Relaxed structures from a DFT study of Pd on Sb's site in Sb2Se3 (Pnma)

They can include metastable forms and reference structures, such as a clean host or a free molecule. Learned potentials proposed many of the starting structures, and made any amorphous part.

A periodic cell (PdSb23Se36, charge -1), relaxed in r2SCAN+rVV10 with forces of up to 0.11 eV/Å left:
60
Lattice="0 0 -11.609 0 -11.9659 0 -12.0115 0 0" pbc="T T T"
Sb -4.212 -0.818 -11.398
Sb -4.208 -8.887 -11.276
Sb -4.271 -4.823 -11.114
Se -10.387 -9.104 -10.982
Se -10.474 -5.092 -10.975
Se -10.473 -1.142 -10.94
Se -6.713 -0.625 -10.572
Se -6.575 -8.925 -10.139
Se -6.646 -4.909 -10.076
Sb -11.64 -7.114 -9.677
Sb -11.645 -11.067 -9.642
Sb -11.721 -3.105 -9.64
Se -3.433 -10.931 -9.451
Se -3.435 -6.847 -9.362
Se -3.578 -2.788 -9.396
Se -9.501 -7.059 -8.052
Se -9.551 -3.088 -8.055
Se -9.49 -11.057 -8.044
Sb -5.692 -6.963 -8.022
Sb -5.572 -10.898 -7.835
Sb -5.671 -2.866 -7.697
Se -0.64 -9.052 -7.282
Se -0.664 -5.075 -7.276
Se -0.663 -1.063 -7.297
Se -4.462 -8.906 -6.522
Se -4.551 -4.826 -6.444
Se -4.455 -0.888 -6.367
Sb -10.253 -9.084 -6.255
Sb -10.29 -1.11 -6.251
Sb -10.285 -5.094 -6.243
Sb -1.748 -11.049 -5.356
Sb -1.75 -7.065 -5.383
Sb -1.78 -3.08 -5.371
Se -7.54 -10.906 -5.184
Se -7.593 -7.006 -5.131
Se -7.598 -2.904 -5.144
Se -11.364 -11.047 -4.311
Se -11.382 -7.049 -4.328
Se -11.391 -3.062 -4.312
Sb -6.304 -8.947 -3.829
Sb -6.432 -4.967 -3.83
Sb -6.5 -0.922 -3.723
Se -2.519 -5.054 -3.557
Se -2.465 -9.031 -3.545
Se -2.476 -1.059 -3.535
Se -8.578 -4.957 -2.253
Se -8.33 -9.137 -2.096
Se -8.662 -0.861 -2.147
Sb -0.284 -9.004 -1.997
Sb -0.332 -5.025 -2.006
Sb -0.27 -1.053 -2.026
Se -5.141 -10.787 -1.563
Se -5.332 -6.878 -1.52
Se -5.407 -2.928 -1.548
Se -1.509 -3.021 -0.652
Se -1.429 -10.994 -0.632
Pd -7.466 -10.9 -0.608
Se -1.506 -7.021 -0.64
Sb -7.708 -6.953 -0.463
Sb -7.794 -2.813 -0.48

A periodic cell (PdSb23Se36, charge -3), relaxed in r2SCAN+rVV10 with forces of up to 0.11 eV/Å left:
60
Lattice="0 0 -11.609 0 -11.9659 0 -12.0115 0 0" pbc="T T T"
Sb -4.291 -0.903 -11.269
Sb -4.312 -8.98 -11.242
Sb -4.252 -4.911 -11.032
Se -10.449 -9.008 -10.932
Se -10.497 -5.023 -10.937
Se -10.497 -1.073 -10.923
Se -6.643 -0.812 -10.168
Se -6.56 -8.951 -9.974
Se -6.598 -4.954 -9.967
Sb -11.681 -11.011 -9.631
Sb -11.695 -7.03 -9.627
Sb -11.759 -3.035 -9.616
Se -3.376 -10.975 -9.4
Se -3.34 -6.903 -9.309
Se -3.449 -2.917 -9.335
Se -9.567 -3.012 -8.06
Se -9.512 -10.983 -8.033
Se -9.525 -6.99 -8.035
Sb -5.574 -7.007 -7.927
Sb -5.506 -10.942 -7.809
Sb -5.622 -2.967 -7.724
Se -0.655 -8.98 -7.255
Se -0.648 -4.994 -7.254
Se -0.658 -0.989 -7.274
Se -4.409 -8.972 -6.413
Se -4.458 -4.919 -6.376
Se -4.445 -0.957 -6.341
Sb -10.261 -8.987 -6.225
Sb -10.228 -4.971 -6.217
Sb -10.277 -1.023 -6.238
Sb -1.754 -6.962 -5.366
Sb -1.789 -3.002 -5.391
Sb -1.791 -10.944 -5.335
Se -7.609 -3.166 -5.319
Se -7.608 -10.921 -5.164
Se -7.562 -7.073 -5.222
Se -11.389 -10.979 -4.3
Se -11.376 -6.981 -4.298
Se -11.398 -2.992 -4.326
Sb -6.49 -5.038 -3.89
Sb -6.504 -9.009 -3.669
Sb -6.641 -0.899 -3.611
Se -2.465 -8.952 -3.524
Se -2.49 -4.976 -3.539
Se -2.498 -1.003 -3.542
Se -8.962 -1.203 -2.4
Se -8.585 -5.044 -2.216
Se -8.577 -9.064 -2.089
Sb -0.251 -8.925 -2.001
Sb -0.304 -4.951 -1.983
Sb -0.321 -0.98 -2.005
Se -4.99 -10.864 -1.565
Se -5.387 -6.987 -1.468
Se -5.361 -3.023 -1.501
Pd -7.167 -0.049 -1.136
Se -1.41 -10.924 -0.61
Se -1.498 -6.944 -0.648
Se -1.532 -2.967 -0.636
Sb -7.807 -7.057 -0.517
Sb -7.731 -2.71 -0.45

A periodic cell (PdSb23Se36, charge -3), relaxed in r2SCAN+rVV10:
60
Lattice="0 0 -11.609 0 -11.9659 0 -12.0115 0 0" pbc="T T T"
Sb -4.259 -9.087 -11.264
Sb -4.29 -0.992 -11.242
Sb -4.276 -5.085 -11.042
Se -10.503 -9.029 -10.926
Se -10.509 -5.073 -10.936
Se -10.465 -1.105 -10.916
Se -6.639 -9.214 -10.189
Se -6.616 -5.045 -9.961
Se -6.538 -1.032 -9.95
Sb -11.692 -11.051 -9.626
Sb -11.762 -7.056 -9.613
Sb -11.718 -3.072 -9.623
Se -3.362 -10.959 -9.377
Se -3.452 -7.07 -9.33
Se -3.373 -3.103 -9.311
Se -9.521 -11.015 -8.033
Se -9.574 -7.034 -8.047
Se -9.541 -3.057 -8.032
Sb -5.622 -2.95 -7.968
Sb -5.497 -10.973 -7.79
Sb -5.604 -6.995 -7.698
Se -0.672 -9.021 -7.27
Se -0.665 -5.025 -7.255
Se -0.673 -1.028 -7.265
Se -4.429 -0.998 -6.424
Se -4.434 -8.999 -6.311
Se -4.475 -5.044 -6.347
Sb -10.296 -9.046 -6.229
Sb -10.248 -5.099 -6.208
Sb -10.279 -1.075 -6.232
Sb -1.824 -6.954 -5.375
Sb -1.768 -3.001 -5.385
Sb -1.807 -10.973 -5.331
Se -7.616 -6.844 -5.306
Se -7.609 -11.084 -5.184
Se -7.605 -2.934 -5.16
Se -11.406 -10.996 -4.295
Se -11.422 -7.024 -4.316
Se -11.391 -3.023 -4.306
Sb -6.508 -4.992 -3.852
Sb -6.505 -1.017 -3.678
Sb -6.696 -9.142 -3.59
Se -2.53 -8.983 -3.53
Se -2.504 -4.997 -3.532
Se -2.468 -1.033 -3.531
Se -9.03 -8.806 -2.429
Se -8.599 -4.947 -2.179
Sb -0.341 -8.961 -2.005
Sb -0.313 -4.996 -1.981
Sb -0.257 -1.025 -2.009
Se -8.521 -0.842 -2.012
Se -5.012 -11.055 -1.509
Se -5.379 -7.005 -1.513
Se -5.374 -3 -1.435
Pd -7.317 -10.081 -1.172
Se -1.419 -10.992 -0.612
Se -1.548 -6.962 -0.637
Se -1.512 -2.99 -0.65
Sb -7.806 -2.947 -0.5
Sb -7.729 -7.391 -0.438

A periodic cell (PdSb23Se36, charge -2, atomic moments summing to 0.7 μB), relaxed in r2SCAN+rVV10 with forces of up to 0.14 eV/Å left:
60
Lattice="0 0 -11.609 0 -11.9659 0 -12.0115 0 0" pbc="T T T"
Sb -4.491 -9.113 -11.244
Sb -4.331 -0.932 -11.196
Sb -4.27 -4.998 -11.069
Se -10.483 -8.971 -10.956
Se -10.458 -5.011 -10.956
Se -10.365 -0.919 -11.014
Se -6.624 -4.984 -10.037
Se -6.691 -8.958 -9.905
Se -6.571 -1.007 -9.844
Sb -11.717 -6.988 -9.653
Sb -11.661 -10.967 -9.619
Sb -11.598 -2.976 -9.62
Se -3.434 -10.982 -9.387
Se -3.406 -7.017 -9.42
Se -3.388 -3.036 -9.341
Se -9.545 -6.959 -8.051
Se -9.514 -10.948 -8.034
Se -9.462 -2.962 -8.039
Sb -5.592 -7.054 -7.902
Sb -5.595 -10.959 -7.805
Sb -5.551 -3.036 -7.772
Se -0.658 -8.95 -7.283
Se -0.636 -4.924 -7.295
Se -0.645 -0.969 -7.283
Se -4.405 -8.959 -6.42
Se -4.445 -0.984 -6.385
Se -4.413 -4.998 -6.344
Sb -10.275 -8.945 -6.229
Sb -10.265 -4.978 -6.238
Sb -10.274 -0.963 -6.217
Sb -1.779 -10.929 -5.383
Sb -1.779 -6.949 -5.375
Sb -1.782 -2.96 -5.363
Se -7.519 -7.086 -5.26
Se -7.594 -11.03 -5.209
Se -7.508 -3.068 -5.206
Se -11.383 -10.941 -4.333
Se -11.379 -6.956 -4.332
Se -11.391 -2.96 -4.306
Sb -6.332 -5.086 -3.923
Sb -6.44 -1.036 -3.788
Sb -6.564 -9.056 -3.698
Se -2.501 -8.934 -3.553
Se -2.48 -4.949 -3.536
Se -2.511 -0.957 -3.546
Se -8.572 -5.106 -2.355
Se -8.74 -1.111 -2.432
Se -8.7 -9.026 -2.215
Sb -0.315 -8.914 -1.986
Sb -0.294 -4.918 -1.99
Sb -0.318 -0.929 -2.018
Se -5.401 -3.016 -1.572
Se -5.437 -7.056 -1.505
Se -5.829 -11.136 -1.166
Se -1.522 -10.904 -0.647
Sb -7.861 -7.113 -0.564
Se -1.513 -6.913 -0.649
Sb -7.815 -3.014 -0.646
Se -1.468 -2.917 -0.628
Pd -7.924 -0.288 -0.211

A periodic cell (PdSb23Se36, charge +1), relaxed in HSE06:
60
Lattice="0 0 -11.609 0 -11.9659 0 -12.0115 0 0" pbc="T T T"
Sb -4.184 -8.975 -11.282
Sb -4.319 -4.96 -11.188
Sb -4.198 -0.965 -11.249
Se -10.483 -5.026 -10.957
Se -10.439 -9.017 -10.943
Se -10.466 -1.043 -10.937
Se -6.671 -9.188 -10.428
Se -6.672 -0.763 -10.399
Se -6.655 -5.005 -10.101
Sb -11.613 -11.002 -9.594
Sb -11.613 -7.025 -9.621
Sb -11.637 -3.027 -9.613
Se -3.501 -10.952 -9.425
Se -3.577 -7.048 -9.415
Se -3.618 -2.929 -9.388
Se -9.507 -10.985 -7.993
Se -9.516 -6.99 -8.003
Se -9.532 -3.017 -8.007
Sb -5.6 -10.943 -7.764
Sb -5.664 -6.986 -7.817
Sb -5.705 -2.97 -7.765
Se -0.629 -8.97 -7.257
Se -0.645 -4.986 -7.251
Se -0.632 -1.002 -7.263
Se -4.576 -4.975 -6.495
Se -4.472 -0.984 -6.459
Se -4.46 -8.941 -6.442
Sb -10.285 -8.995 -6.224
Sb -10.296 -5.006 -6.23
Sb -10.287 -1.024 -6.224
Sb -1.7 -10.953 -5.364
Sb -1.728 -6.964 -5.349
Sb -1.727 -2.976 -5.343
Se -7.479 -10.995 -5.146
Se -7.595 -2.935 -5.065
Se -7.588 -7.068 -5.038
Se -11.369 -10.973 -4.305
Se -11.396 -6.973 -4.301
Se -11.388 -3.002 -4.307
Sb -6.299 -9.019 -3.809
Sb -6.314 -1 -3.809
Sb -6.475 -5.004 -3.725
Se -2.472 -8.975 -3.557
Se -2.524 -4.973 -3.566
Se -2.479 -0.968 -3.555
Se -8.576 -4.964 -2.189
Se -8.298 -9.255 -2.02
Sb -0.349 -8.938 -1.998
Sb -0.402 -4.956 -1.987
Sb -0.361 -0.97 -1.978
Se -8.312 -0.747 -2.004
Se -5.277 -10.978 -1.515
Se -5.39 -6.953 -1.484
Se -5.39 -3.011 -1.456
Se -1.478 -10.926 -0.623
Se -1.517 -6.962 -0.623
Se -1.533 -2.943 -0.62
Pd -7.429 -10.972 -0.431
Sb -7.742 -7.043 -0.407
Sb -7.749 -2.945 -0.397

A periodic cell (PdSb23Se36, net moment 1 μB), relaxed in HSE06:
60
Lattice="0 0 -11.609 0 -11.9659 0 -12.0115 0 0" pbc="T T T"
Sb -4.233 -8.996 -11.372
Sb -4.239 -0.921 -11.355
Sb -4.316 -4.95 -11.138
Se -10.458 -9.004 -10.93
Se -10.504 -5.036 -10.941
Se -10.483 -1.077 -10.922
Se -6.686 -9.182 -10.452
Se -6.684 -0.742 -10.44
Se -6.663 -4.988 -10.089
Sb -11.612 -11.013 -9.593
Sb -11.655 -7.031 -9.616
Sb -11.676 -3.042 -9.609
Se -3.511 -10.94 -9.484
Se -3.567 -7.018 -9.427
Se -3.608 -2.92 -9.407
Se -9.506 -10.995 -7.996
Se -9.543 -7.003 -8.008
Se -9.556 -3.028 -8.011
Sb -5.572 -10.929 -7.803
Sb -5.639 -6.963 -7.836
Sb -5.679 -2.958 -7.789
Se -0.642 -1.002 -7.258
Se -0.639 -8.991 -7.25
Se -0.651 -5 -7.241
Se -4.453 -8.936 -6.46
Se -4.586 -4.954 -6.473
Se -4.465 -0.962 -6.473
Sb -10.287 -9.007 -6.226
Sb -10.298 -5.025 -6.224
Sb -10.291 -1.046 -6.228
Sb -1.716 -10.96 -5.347
Sb -1.737 -6.977 -5.347
Sb -1.734 -2.983 -5.349
Se -7.505 -10.98 -5.151
Se -7.603 -7.052 -5.074
Se -7.612 -2.918 -5.09
Se -11.379 -10.983 -4.294
Se -11.397 -6.987 -4.31
Se -11.391 -3.01 -4.318
Sb -6.37 -9.009 -3.768
Sb -6.379 -0.981 -3.773
Sb -6.526 -4.992 -3.743
Se -2.515 -4.981 -3.566
Se -2.472 -0.993 -3.55
Se -2.472 -8.974 -3.549
Se -8.612 -4.952 -2.197
Se -8.374 -9.228 -2.027
Sb -0.338 -8.943 -1.996
Sb -0.395 -4.965 -1.98
Sb -0.345 -0.986 -1.984
Se -8.381 -0.737 -2.012
Se -5.091 -10.951 -1.626
Se -5.418 -6.938 -1.512
Se -5.411 -3.001 -1.491
Se -1.447 -10.94 -0.62
Se -1.527 -6.962 -0.634
Se -1.536 -2.96 -0.63
Pd -7.435 -10.957 -0.474
Sb -7.757 -7.058 -0.422
Sb -7.757 -2.898 -0.416

A periodic cell (PdSb23Se36, charge -1), relaxed in HSE06:
60
Lattice="0 0 -11.609 0 -11.9659 0 -12.0115 0 0" pbc="T T T"
Sb -4.332 -9.081 -11.532
Sb -4.328 -0.869 -11.505
Sb -4.284 -4.965 -11.02
Se -10.456 -8.984 -10.907
Se -10.51 -5.028 -10.906
Se -10.479 -1.083 -10.901
Se -6.734 -9.219 -10.491
Se -6.725 -0.729 -10.48
Se -6.664 -4.992 -10.048
Sb -11.605 -11.008 -9.599
Se -3.52 -10.95 -9.555
Sb -11.67 -7.022 -9.587
Sb -11.692 -3.036 -9.585
Se -3.527 -6.992 -9.398
Se -3.569 -2.937 -9.391
Se -9.496 -10.987 -7.999
Se -9.534 -7.009 -8.009
Se -9.552 -3.012 -8.012
Sb -5.527 -10.937 -7.844
Sb -5.588 -6.961 -7.826
Sb -5.63 -2.959 -7.794
Se -0.627 -0.987 -7.251
Se -0.624 -8.994 -7.242
Se -0.609 -4.996 -7.25
Se -4.427 -8.965 -6.459
Se -4.443 -0.95 -6.463
Se -4.598 -4.949 -6.412
Sb -10.263 -8.997 -6.22
Sb -10.266 -5.019 -6.205
Sb -10.268 -1.038 -6.224
Sb -1.714 -6.977 -5.354
Sb -1.71 -2.97 -5.359
Sb -1.706 -10.952 -5.339
Se -7.537 -10.982 -5.126
Se -7.607 -7.063 -5.078
Se -7.626 -2.912 -5.083
Se -11.37 -10.973 -4.279
Se -11.37 -6.974 -4.317
Se -11.364 -3.014 -4.325
Sb -6.576 -4.995 -3.751
Sb -6.438 -9.035 -3.687
Sb -6.457 -0.966 -3.692
Se -2.436 -8.94 -3.554
Se -2.485 -4.976 -3.569
Se -2.433 -1.016 -3.557
Se -8.654 -4.964 -2.19
Se -8.476 -9.221 -2.013
Sb -0.306 -8.924 -1.981
Sb -0.385 -4.961 -1.96
Sb -0.306 -0.993 -1.982
Se -8.486 -0.758 -1.998
Se -4.817 -10.948 -1.809
Se -5.461 -6.954 -1.534
Se -5.454 -3.003 -1.512
Se -1.37 -10.941 -0.601
Se -1.534 -6.953 -0.636
Se -1.537 -2.956 -0.635
Pd -7.599 -10.968 -0.451
Sb -7.785 -7.084 -0.413
Sb -7.782 -2.89 -0.406

A periodic cell (PdSb23Se36, charge -2, net moment 1 μB), relaxed in HSE06 with forces of up to 0.10 eV/Å left:
60
Lattice="0 0 -11.609 0 -11.9659 0 -12.0115 0 0" pbc="T T T"
Sb -4.286 -0.851 -11.365
Sb -4.248 -8.953 -11.312
Sb -4.242 -4.861 -10.991
Se -10.437 -9.038 -10.922
Se -10.489 -5.051 -10.91
Se -10.506 -1.11 -10.874
Se -6.716 -0.768 -10.523
Se -6.486 -8.916 -10.034
Se -6.622 -4.939 -10.037
Sb -11.638 -11.037 -9.601
Sb -11.638 -7.069 -9.616
Sb -11.713 -3.074 -9.584
Se -3.439 -11.031 -9.457
Se -3.357 -6.788 -9.309
Se -3.521 -2.863 -9.337
Se -9.533 -11.014 -7.999
Se -9.54 -7.028 -7.997
Sb -5.57 -6.986 -7.982
Se -9.574 -3.048 -8.001
Sb -5.525 -10.985 -7.852
Sb -5.601 -2.925 -7.699
Se -0.643 -1.02 -7.258
Se -0.648 -9.015 -7.244
Se -0.636 -5.036 -7.225
Se -4.459 -8.991 -6.516
Se -4.534 -4.871 -6.363
Se -4.475 -0.93 -6.334
Sb -10.279 -9.037 -6.217
Sb -10.274 -5.023 -6.188
Sb -10.299 -1.067 -6.211
Sb -1.735 -7.02 -5.373
Sb -1.769 -3.047 -5.377
Sb -1.753 -10.997 -5.341
Se -7.626 -10.95 -5.172
Se -7.596 -7.037 -5.193
Se -7.587 -3.012 -5.15
Se -11.396 -11.019 -4.295
Se -11.398 -7.009 -4.312
Se -11.406 -3.023 -4.322
Sb -6.483 -8.98 -3.823
Sb -6.495 -4.995 -3.821
Se -2.477 -5.012 -3.561
Se -2.488 -1.033 -3.552
Se -2.458 -8.989 -3.55
Sb -6.727 -0.913 -3.538
Se -8.564 -5.094 -2.18
Se -8.903 -1.133 -2.162
Se -8.437 -9.18 -2.101
Sb -0.306 -8.961 -2.003
Sb -0.353 -4.988 -1.979
Sb -0.356 -1.022 -2.01
Se -5.474 -2.993 -1.574
Se -4.962 -10.785 -1.506
Se -5.346 -6.995 -1.46
Pd -7.356 -11.347 -1.14
Se -1.502 -6.98 -0.654
Se -1.406 -10.959 -0.619
Se -1.53 -3.008 -0.64
Sb -7.702 -7.152 -0.444
Sb -7.773 -2.979 -0.417

A periodic cell (PdSb23Se36, charge -3), relaxed in HSE06:
60
Lattice="0 0 -11.609 0 -11.9659 0 -12.0115 0 0" pbc="T T T"
Sb -4.303 -8.968 -11.257
Sb -4.291 -0.893 -11.288
Se -10.498 -9.003 -10.896
Se -10.524 -5.041 -10.907
Sb -4.216 -4.915 -10.947
Se -10.52 -1.088 -10.888
Se -6.576 -0.895 -10.156
Se -6.539 -8.942 -10.025
Se -6.589 -4.938 -9.996
Sb -11.672 -11.021 -9.607
Sb -11.697 -7.035 -9.586
Sb -11.719 -3.053 -9.574
Se -3.405 -10.959 -9.408
Se -3.361 -6.846 -9.275
Se -3.404 -2.981 -9.271
Se -9.547 -10.999 -8.007
Se -9.555 -7.007 -8.015
Se -9.57 -3.03 -8.018
Sb -5.505 -10.919 -7.848
Sb -5.553 -6.976 -7.847
Sb -5.564 -2.928 -7.758
Se -0.642 -1.007 -7.254
Se -0.639 -8.994 -7.244
Se -0.614 -5.003 -7.232
Se -4.439 -8.952 -6.417
Se -4.449 -0.933 -6.378
Se -4.517 -4.918 -6.33
Sb -10.271 -9.017 -6.223
Sb -10.223 -5.029 -6.192
Sb -10.284 -1.05 -6.222
Sb -1.733 -6.968 -5.379
Sb -1.747 -3.019 -5.385
Sb -1.756 -10.965 -5.336
Se -7.607 -6.955 -5.25
Se -7.632 -10.965 -5.199
Se -7.625 -3.042 -5.228
Se -11.39 -10.986 -4.305
Se -11.384 -7.001 -4.32
Se -11.392 -3.005 -4.322
Sb -6.53 -4.996 -3.914
Sb -6.646 -9.073 -3.609
Se -2.459 -8.957 -3.564
Se -2.468 -4.989 -3.566
Se -2.464 -1.013 -3.565
Sb -6.636 -0.894 -3.585
Se -8.76 -8.862 -2.121
Se -8.538 -4.964 -2.123
Se -8.783 -1.066 -2.135
Sb -0.316 -8.935 -1.999
Sb -0.34 -4.965 -1.985
Sb -0.322 -1.003 -2.016
Pd -7.253 -10.99 -1.729
Se -4.846 -10.886 -1.509
Se -5.41 -7.008 -1.456
Se -5.426 -2.897 -1.467
Se -1.512 -6.948 -0.657
Se -1.521 -2.979 -0.66
Se -1.401 -10.95 -0.626
Sb -7.76 -6.995 -0.433
Sb -7.729 -2.833 -0.345

A periodic cell (PdSb23Se36, charge -2, net moment 1 μB), relaxed in HSE06 with forces of up to 0.16 eV/Å left:
60
Lattice="0 0 -11.609 0 -11.9659 0 -12.0115 0 0" pbc="T T T"
Sb -4.296 -0.829 -11.397
Sb -4.24 -8.955 -11.282
Se -10.447 -9.001 -10.914
Se -10.486 -5.014 -10.908
Sb -4.203 -4.864 -10.944
Se -10.508 -1.073 -10.877
Se -6.698 -0.758 -10.494
Se -6.489 -8.894 -10.032
Se -6.589 -4.931 -10.012
Sb -11.644 -11.004 -9.595
Sb -11.64 -7.028 -9.606
Sb -11.706 -3.038 -9.581
Se -3.45 -11.001 -9.454
Se -3.344 -6.786 -9.268
Se -3.478 -2.855 -9.317
Se -9.532 -10.986 -7.999
Se -9.535 -6.992 -7.991
Se -9.573 -3.012 -7.996
Sb -5.549 -6.934 -7.902
Sb -5.532 -10.943 -7.845
Sb -5.583 -2.907 -7.747
Se -0.651 -0.988 -7.251
Se -0.651 -8.977 -7.242
Se -0.638 -4.996 -7.221
Se -4.45 -8.97 -6.477
Se -4.543 -4.853 -6.35
Se -4.489 -0.905 -6.345
Sb -10.282 -9.016 -6.22
Sb -10.284 -5.001 -6.191
Sb -10.301 -1.031 -6.211
Sb -1.741 -6.973 -5.356
Sb -1.768 -2.999 -5.36
Sb -1.754 -10.956 -5.34
Se -7.661 -10.939 -5.155
Se -7.588 -7.03 -5.151
Se -7.582 -2.995 -5.15
Se -11.394 -10.978 -4.299
Se -11.394 -6.979 -4.312
Se -11.406 -2.985 -4.317
Sb -6.492 -8.985 -3.783
Sb -6.497 -4.989 -3.756
Se -2.479 -4.975 -3.551
Sb -6.731 -0.953 -3.597
Se -2.457 -8.951 -3.546
Se -2.491 -0.993 -3.548
Se -8.566 -5.071 -2.157
Se -8.436 -9.192 -2.051
Se -8.879 -1.123 -2.146
Sb -0.303 -8.926 -2.002
Sb -0.343 -4.951 -1.977
Sb -0.347 -0.985 -2.007
Se -5.471 -2.967 -1.567
Se -4.988 -10.77 -1.469
Se -5.354 -6.967 -1.474
Pd -7.388 -11.337 -1.036
Se -1.406 -10.924 -0.618
Se -1.488 -6.944 -0.644
Se -1.52 -2.97 -0.64
Sb -7.676 -7.168 -0.398
Sb -7.775 -2.959 -0.424

A periodic cell (PdSb23Se36, charge -1, net moment 2 μB), relaxed in HSE06:
60
Lattice="0 0 -11.609 0 -11.9659 0 -12.0115 0 0" pbc="T T T"
Sb -4.283 -9.007 -11.352
Sb -4.285 -0.913 -11.343
Sb -4.28 -4.957 -11.099
Se -10.459 -9.012 -10.93
Se -10.505 -5.037 -10.938
Se -10.485 -1.069 -10.923
Se -6.662 -9.096 -10.32
Se -6.664 -0.839 -10.319
Se -6.621 -4.975 -10.063
Sb -11.623 -11.013 -9.598
Sb -11.662 -7.034 -9.618
Sb -11.68 -3.042 -9.609
Se -3.481 -10.949 -9.48
Se -3.501 -7.008 -9.413
Se -3.526 -2.928 -9.405
Se -9.504 -10.997 -8.007
Se -9.546 -7.007 -8.013
Se -9.556 -3.02 -8.014
Sb -5.602 -6.959 -7.855
Sb -5.551 -10.931 -7.834
Sb -5.626 -2.947 -7.833
Se -0.645 -5 -7.257
Se -0.642 -1.005 -7.258
Se -0.641 -8.983 -7.249
Se -4.447 -8.95 -6.461
Se -4.558 -4.946 -6.458
Se -4.46 -0.951 -6.461
Sb -10.282 -9.011 -6.232
Sb -10.293 -5.024 -6.233
Sb -10.287 -1.038 -6.231
Sb -1.746 -6.97 -5.358
Sb -1.744 -2.981 -5.356
Sb -1.726 -10.959 -5.35
Se -7.548 -10.981 -5.135
Se -7.585 -7.038 -5.141
Se -7.597 -2.947 -5.134
Se -11.379 -10.979 -4.302
Se -11.394 -6.996 -4.33
Se -11.389 -3.003 -4.334
Sb -6.522 -4.998 -3.777
Sb -6.444 -9 -3.741
Sb -6.454 -0.997 -3.734
Se -2.464 -8.968 -3.559
Se -2.506 -4.978 -3.567
Se -2.465 -0.997 -3.559
Se -8.592 -4.973 -2.2
Se -8.468 -9.122 -2.062
Sb -0.319 -8.944 -2.014
Sb -0.372 -4.964 -1.993
Sb -0.322 -0.982 -2.003
Se -8.476 -0.831 -2.047
Se -5.192 -10.949 -1.567
Se -5.411 -6.941 -1.498
Se -5.407 -3.006 -1.49
Se -1.436 -10.942 -0.643
Se -1.507 -6.961 -0.649
Se -1.517 -2.96 -0.648
Pd -7.483 -10.954 -0.447
Sb -7.759 -7.072 -0.435
Sb -7.752 -2.879 -0.425

A periodic cell (PdSb23Se36, charge +1), relaxed in DD-RSH-CAM with forces of up to 0.12 eV/Å left:
60
Lattice="0 0 -11.609 0 -11.9659 0 -12.0115 0 0" pbc="T T T"
Sb -4.175 -8.978 -11.29
Sb -4.19 -0.967 -11.252
Sb -4.314 -4.959 -11.186
Se -10.44 -9.009 -10.952
Se -10.484 -5.026 -10.97
Se -10.467 -1.055 -10.945
Se -6.663 -9.185 -10.421
Se -6.667 -0.764 -10.393
Se -6.654 -5.008 -10.085
Sb -11.62 -11.003 -9.605
Sb -11.625 -7.02 -9.625
Sb -11.65 -3.033 -9.613
Se -3.504 -10.952 -9.421
Se -3.581 -7.05 -9.412
Se -3.617 -2.93 -9.379
Se -9.511 -10.988 -7.993
Se -9.51 -6.986 -8.011
Se -9.519 -3.018 -8.022
Sb -5.607 -10.943 -7.753
Sb -5.671 -6.984 -7.806
Sb -5.715 -2.972 -7.754
Se -0.63 -8.974 -7.267
Se -0.657 -4.987 -7.251
Se -0.634 -0.995 -7.27
Se -4.578 -4.974 -6.481
Se -4.469 -0.986 -6.451
Se -4.456 -8.937 -6.435
Sb -10.279 -8.989 -6.224
Sb -10.294 -5.002 -6.237
Sb -10.28 -1.034 -6.225
Sb -1.707 -10.95 -5.362
Sb -1.735 -6.97 -5.347
Sb -1.73 -2.973 -5.341
Se -7.482 -10.995 -5.155
Se -7.589 -7.063 -5.053
Se -7.594 -2.941 -5.08
Se -11.362 -10.977 -4.305
Se -11.393 -6.965 -4.297
Se -11.385 -3.008 -4.297
Sb -6.294 -9.017 -3.817
Sb -6.312 -1.002 -3.818
Sb -6.47 -5.004 -3.731
Se -2.524 -4.973 -3.564
Se -2.482 -8.977 -3.545
Se -2.483 -0.965 -3.547
Se -8.582 -4.964 -2.2
Se -8.296 -9.256 -2.023
Sb -0.335 -8.937 -1.999
Sb -0.392 -4.955 -1.981
Sb -0.346 -0.968 -1.974
Se -8.308 -0.75 -2.002
Se -5.28 -10.98 -1.52
Se -5.394 -6.957 -1.492
Se -5.397 -3.005 -1.466
Se -1.472 -10.922 -0.615
Se -1.513 -6.964 -0.614
Se -1.529 -2.939 -0.611
Pd -7.433 -10.969 -0.426
Sb -7.75 -7.042 -0.404
Sb -7.758 -2.949 -0.389

A periodic cell (PdSb23Se36, net moment 1 μB), relaxed in DD-RSH-CAM with forces of up to 0.11 eV/Å left:
60
Lattice="0 0 -11.609 0 -11.9659 0 -12.0115 0 0" pbc="T T T"
Sb -4.225 -8.996 -11.375
Sb -4.228 -0.922 -11.355
Sb -4.314 -4.95 -11.143
Se -10.506 -5.037 -10.956
Se -10.458 -8.999 -10.941
Se -10.483 -1.087 -10.93
Se -6.68 -9.175 -10.438
Se -6.677 -0.745 -10.433
Se -6.664 -4.989 -10.079
Sb -11.619 -11.014 -9.604
Sb -11.665 -7.028 -9.622
Sb -11.689 -3.048 -9.614
Se -3.512 -10.939 -9.478
Se -3.568 -7.024 -9.424
Se -3.611 -2.915 -9.402
Se -9.508 -10.996 -7.997
Se -9.538 -7.003 -8.016
Se -9.552 -3.028 -8.02
Sb -5.579 -10.927 -7.791
Sb -5.648 -6.959 -7.828
Sb -5.691 -2.961 -7.777
Se -0.639 -8.994 -7.257
Se -0.642 -0.999 -7.267
Se -0.659 -5 -7.242
Se -4.45 -8.93 -6.452
Se -4.586 -4.955 -6.461
Se -4.463 -0.965 -6.466
Sb -10.28 -9.002 -6.223
Sb -10.293 -5.023 -6.228
Sb -10.283 -1.05 -6.225
Sb -1.722 -10.96 -5.342
Sb -1.744 -6.982 -5.343
Sb -1.74 -2.98 -5.346
Se -7.506 -10.979 -5.163
Se -7.6 -7.048 -5.089
Se -7.61 -2.922 -5.107
Se -11.373 -10.984 -4.289
Se -11.394 -6.982 -4.304
Se -11.387 -3.017 -4.311
Sb -6.36 -9.008 -3.78
Sb -6.37 -0.981 -3.786
Sb -6.52 -4.992 -3.749
Se -2.52 -4.981 -3.561
Se -2.48 -8.976 -3.537
Se -2.479 -0.991 -3.54
Se -8.618 -4.953 -2.209
Se -8.369 -9.23 -2.033
Sb -0.323 -8.943 -1.995
Sb -0.384 -4.965 -1.976
Sb -0.329 -0.985 -1.982
Se -8.368 -0.737 -2.011
Se -5.109 -10.953 -1.638
Se -5.421 -6.939 -1.521
Se -5.417 -2.996 -1.498
Se -1.444 -10.939 -0.615
Se -1.524 -6.964 -0.626
Se -1.534 -2.957 -0.621
Pd -7.442 -10.952 -0.461
Sb -7.764 -7.056 -0.419
Sb -7.767 -2.903 -0.408
